Computed values

HSEsol gives a (11-20)-oriented surface of PbSnSSe (No. 160) (6.3-Å-thick slab) a calculated smallest direct gap of 1.001 eV. PBE predicts that a (11-20)-oriented surface of ordered Cd0.5Zn0.5S (No. 160) (6.0-Å-thick slab) has a calculated smallest direct gap of 1.998 eV. HSE06@PBE predicts that zinc blende Si0.5Ge0.5 (No. 216) has a calculated smallest direct gap of 2.387 eV. LDA predicts that the (001) surface of YNbO4 (P2/c) (5.3 Å film) has a calculated smallest direct gap of 3.781 eV. When bulk YNbO4 (C2/c) is measured, the band gap is 4.4 eV (transmittance). PBE0@PBE gives a (1 0 0)-oriented surface of CsCNS (No. 62) (4.0-Å-thick slab) a calculated smallest direct gap of 5.969 eV. WC gives a (10-11)-oriented surface of silicon-XII (10.4 Å thick hydrogen-passivated film) a calculated smallest direct gap of 0.834 eV. As measured, bulk Si (phase not stated) has a smallest direct gap of 3.4 eV (4.2 K, at the Γ point). HSE06@PBE predicts that a nanosheet of MoSSe (No. 164) (number of layers: 3) has a calculated smallest direct gap of 2.233 eV. PBEsol predicts that a (0 1 0)-oriented surface of orthorhombic vanadium pentoxide (No. 59) (5.8-Å-thick slab) has a calculated smallest direct gap of 1.918 eV. In the lab, bulk V2O5 (Pmmn) shows a smallest direct gap of 2.3 eV (powder, diffuse reflectance). PBE+D3(BJ) gives a sheet of TiS2 (P63/mmc) (2 layers) a calculated smallest direct gap of 0.895 eV. HSE06@PBE predicts that the (110) surface of zinc-blende ZnSe (F-43m) (8.0 Å film) has a calculated smallest direct gap of 2.869 eV. As measured, bulk ZnSe (zincblende, F-43m) has a band gap of 2.67 eV. r²SCAN+D3(BJ) predicts that a nanosheet of Hf2TiS6 (No. 12) (number of layers: 2) has a calculated smallest direct gap of 0.861 eV. PBE predicts that the (100) surface of ZrO2 (P42/nmc) (3.6 Å film) has a calculated smallest direct gap of 3.692 eV. When ZrO2 (tetragonal, P42/nmc) is measured, the smallest direct gap is 5.87 eV (film, nanostructure, 5 nm layers in Al2O3 nanolaminate, Al2O3 absorption subtracted, optical transmission and reflection). rev-vdW-DF2 gives a sheet of Tl2ClI (Amm2) (2 layers) a calculated smallest direct gap of 1.656 eV. SCAN gives a (11-20)-oriented surface of sodium lanthanum oxide (NaLaO2) (No. 166) (5.4-Å-thick slab) a calculated smallest direct gap of 2.246 eV. PBE0@PBE gives a sheet of Sb2S3 (Pnma) (2 layers) a calculated smallest direct gap of 2.540 eV. In the lab, bulk Sb2S3 (Pnma) shows a smallest direct gap of 1.72 eV (single crystal, optical absorption). r²SCAN+SOC predicts that CuPt-ordered InAlP2 (R3m) has a calculated smallest direct gap of 1.917 eV. As measured, In0.5Al0.5P (zincblende random alloy, F-43m) has a smallest direct gap of 2.6 eV (film, low-temperature optical absorption).